r2SCAN meta-GGA gives Cr3FeMo2 (R-3m, #166) (remark: without LO-TO splitting) an ω_max(Γ) of 381 cm⁻¹.

PET-OMAD-S+D3(BJ) (machine-learned potential) gives H (Pa-3, #205) (at 4 GPa) (remark: without LO-TO splitting) an ω_max(Γ) of 4081 cm⁻¹. Measurements on H2 (P63/mmc) at ambient pressure find a highest zone-centre phonon of 4150 cm⁻¹ (coherent Raman spectroscopy of the Q1(0) vibron).

r2SCAN+D3(BJ) gives SeTa2 (P4/nmm, #129) (+1.6% uniaxial strain along [100]) (remark: without LO-TO splitting) an ω_max(Γ) of 220 cm⁻¹.

DFT (PBEsol) gives ClF3Li2Pd (Amm2, #38) (remark: without LO-TO splitting) an ω_max(Γ) of 515 cm⁻¹.

DFT (PBEsol) gives Be3Hg2S5 (R3m, #160) (remark: without LO-TO splitting) an ω_max(Γ) of 641 cm⁻¹.

r2SCAN meta-GGA gives AgIIn2S3 (Cm, #8) (remark: without LO-TO splitting) an ω_max(Γ) of 323 cm⁻¹.

rVV10 gives ordered WS0.75Se1.25 (P3m1, #156) (-1.2% biaxial strain in the (0001) plane) (remark: without LO-TO splitting) an ω_max(Γ) of 399 cm⁻¹.

vdW-DF-cx gives anti-Ruddlesden–Popper Bi2Ca4O (remark: without LO-TO splitting) an ω_max(Γ) of 332 cm⁻¹.